DFT results

With DFT-LDA, we obtain for tetragonal MgSc$_{2}$Ga$_{2}$ [P4/mbm] (+0.5% biaxial strain in the (001) plane) a density of states within about 0.2 eV of the Fermi energy of 0.715 states/eV per atom.
With DFT (PBE), we obtain for trigonal InGaAlSb$_{3}$ [P3m1] a bulk modulus K of 43 GPa.
With DFT (PBEsol), we obtain for orthorhombic TaNb$_{3}$Co$_{12}$ [Pmm2] (-3.6% uniaxial strain along [010], other dimensions held) a density of states within about 0.4 eV of the Fermi energy of 1.032 states/eV per atom, a strain-induced change in total energy of 23.88 meV atom⁻¹ and a uniaxial tensile stress (negative in compression) of -19.02 GPa.
With PET-OMAD-S (machine-learned potential), we obtain for rhombohedral MgZnO$_{2}$ [R$\bar{3}$m] (-1% uniaxial strain along [1-100]) (remark: without LO-TO splitting) a top zone-centre optical mode of 538 cm-1.
Calculations on cubic CsRbZrI$_{6}$ [F$\bar{4}$3m] with HSE03 yield a calculated E$_{gap}$ of 2.4 eV.
With r2SCAN+rVV10, we obtain for rhombohedral zinc tin nitride (ZnSnN$_{2}$) [R3m] a cell volume per atom of 14 Å^3/atom.
Calculations on tetragonal Nd$_{2}$MnO$_{4}$ [I4/mmm] with LDA+U yield a calculated E$_{gap}$ of 0.0 eV.
Calculations on orthorhombic silver copper sulfide (AgCuS) [Cmcm] with WC yield a calculated smallest direct gap of 0.248 eV. When AgCuS (room-temperature orthorhombic (beta), Cmc21) is measured, the band gap is 0.9 eV (optical diffuse reflectance).